Calculated properties

DFT (LDA) predicts that AgRb₂F₅ [P4/mmm] (-1.5% uniaxial strain parallel to [100]) has a volume per atom of 16.8 Å^3/atom.
PET-OMAD-S (machine-learned potential) predicts that a sheet of SnS2 (-2.4% biaxial strain in its plane) (remark: without LO-TO splitting) has a highest-frequency Γ mode without LO–TO splitting of 368 cm-1.
PET-MAD-S 1.6+D3(BJ) (machine-learned potential) gives Cr₂GaNaO₈ [C2/m] ((100) plane strained biaxially by +3.6%) a volume per atom of 13.4 Å^3/atom.
SevenNet-l3i5 (machine-learned potential) predicts that PdCo [Pmma] ((001) plane strained biaxially by -3%) has a volume per atom of 13.2 Å^3/atom.
SOGGA gives NbAs₂ [C2/m] ((100) plane strained biaxially by -2%) a volume per atom of 17.0 Å^3/atom. In experiments on unstrained NbAs2 (C2/m), the volume is 18.01 Å³/atom (295 K, diffraction).
DFT (LDA) gives La2MnAlO6 [R-3] a magnetic moment per atom of 0.40 μB/atom.
MS-PBEl gives In₈Cu₂AuCo [I4/mmm] a density of states N(E) averaged over approximately E_F ± 0.4 eV of 0.458 states/eV per atom.
DFT-HSE06 predicts that MgRaAsH [P3m1] has a computed electronic band gap of 2.57 eV.
MACE-MPA-0 (machine-learned potential) gives Ni₂Li₇ [P-31m] (remark: without LO-TO splitting) a highest-frequency Γ mode without LO–TO splitting of 401 cm-1.
DFT-PBEsol predicts that B7N4P3 [I-4m2] (+2% uniaxial strain along [100]) has an electron effective mass of 0.32 m0.
DFT (LDA) predicts that Pd5SnTe2 [I4/mmm] (+2% biaxial strain in the (001) plane, other dimensions held) has a density of states N(E) averaged over approximately E_F ± 0.2 eV of 0.478 states/eV per atom.
DFT-r2SCAN predicts that Fe7Si [I4/mmm] (remark: doubtful) has a formation energy per atom of -0.12 eV/atom.
DFT-PBEsol gives ZrMnO₃ [R3c] ((0001) plane strained biaxially by +0.75%) a maximum local spin moment of 4.299 Bohr magnetons, a strain energy per atom of 1.031 meV per atom and a ⟨σ_∥⟩ (tension positive) of 2.053 GPa.
DFT-r2SCAN predicts that Ti2TaV3C4 [P-3m1] (at 16 GPa) has a volume per atom of 10.8 Å^3/atom.
DFT-HSE06 predicts that TeSeO₄ [Ima2] ((100) plane strained biaxially by -3%) has a computed smallest direct gap of 4.098 eV.
DFT-r2SCAN gives SnSe₃ [P4/nmm] a second-order elastic constant C33 of 25.73 GPa, a second-order elastic constant C44 of 3.61 GPa and a Poisson's ratio ν_H in the Hill approximation of 0.301.